DFT (r2SCAN) run on Ti3NbO8 in Pmm2, orthorhombic, neutral oxygen vacancy defect (VO) (site 6 of 6), 24-atom simulation cell finished: electronic DOS in a window of about ±0.4 eV centered on the Fermi energy = 0.467 states/eV per atom
rSCAN run on In2Ga3AlAs5P in P1 (remark: doubtful: it includes the strain energy of another functional's geometry) finished: ΔE_mix vs. C2 In2Ga3AlAs6 and C2 In2Ga3AlP6 = 2.385 meV atom⁻¹
DFT (PBE) run on AuCuSn8 in C222, (100) surface, 13.3 Å film (remark: doubtful) finished: electronic DOS in a window of about ±0.2 eV centered on the Fermi energy = 0.470 states/eV per atom
LAK run on In2GaSb3 in Pm, Sn substituting for Sb (site 2 of 6), 1 in 12 (remark: doubtful: it includes the strain energy of another functional's geometry) finished: ΔE_sub = 0.97 eV
DFT (PBEsol) run on RbZrFeAs2 in I-4m2, (100) surface, 6.3 Å film finished: electron work function = 3.65 eV
MS2 run on AsSbCl3I3, two-dimensional crystal (remark: doubtful) finished: electron affinity = 3.85 eV
PBE0@PBE run on BiSbSeTe2, neutral tellurium vacancy defect (VTe) (next to 1 Bi and 2 Sb) in a sheet, 20-atom simulation cell finished: electron affinity = 3.88 eV
DFT (LDA) run on chromium tribromide (CrBr3) in R-3, rhombohedral finished: volume = 24.7 Å3/atom [expt.: volume = 25.74 Å³/atom (diffraction)]
hybrid DFT (HSE06) run on Ti3HfO8 in P2, monoclinic, neutral titanium vacancy defect (VTi) (site 1 of 3), 24-atom simulation cell finished: theoretical largest gap near EF = 1.918 eV, theoretical gap between the highest occupied and lowest unoccupied levels = 0.757 eV, total magnetization of the cell = 2.001 μB, largest single-site spin moment (m_max) = 0.710 μB
DFT (LDA) run on MoCrN2 in P63/mmc, hexagonal, neutral chromium vacancy defect (VCr), 32-site supercell, all Δμ = 0 relative to the elemental phases (remark: doubtful: it includes the strain energy of another functional's geometry) finished: E_f = 0.87 eV
DFT (PBEsol) run on TiZrSi2 in Pm, monoclinic, substitutional tantalum on the titanium site (TaTi) (site 3 of 4), Ta doping level: 25% finished: a-axis length = 5.140 Å, lattice parameter b = 3.710 Å, lattice parameter c = 13.39 Å, average distance from the dopant site to its 7 nearest neighbors = 2.697 Å, change in average atomic volume = -0.026 %
DFT (PBE) run on Pb2Rh(101) surface in I4/mcm, tetragonal, 4.5 Å thick film finished: electron work function = 4.06 eV
DFT (PBEsol) run on Mn2Hf in P63/mmc, hexagonal finished: calculated density = 11.83 g/cm^3, average nearest-neighbour interatomic distance = 2.531 Å, a-axis length = 4.830 Å, lattice parameter c = 8.015 Å, mean Hf–neighbor distance (16 nearest neighbors) = 2.875 Å [expt.: a = 5.007, c = 8.237 Å (MgZn2 type (C14))]
PET-OMat-S (machine-learned potential) run on Cu2NF in P-4m2, tetragonal, neutral copper vacancy defect (VCu), 32-site supercell, all Δμ = 0 relative to the elemental phases finished: E_f = 1.08 eV
PBEsol+D3 run on CdBiO2Cl, sheet finished: electron affinity = 3.67 eV
DFT (PBEsol) run on Hg3AsSe3SI in P63mc, hexagonal, neutral native mercury interstitial (Hg_i), 36-atom simulation cell finished: theoretical largest gap near EF = 0.639 eV, theoretical gap between the highest occupied and lowest unoccupied levels = 0.639 eV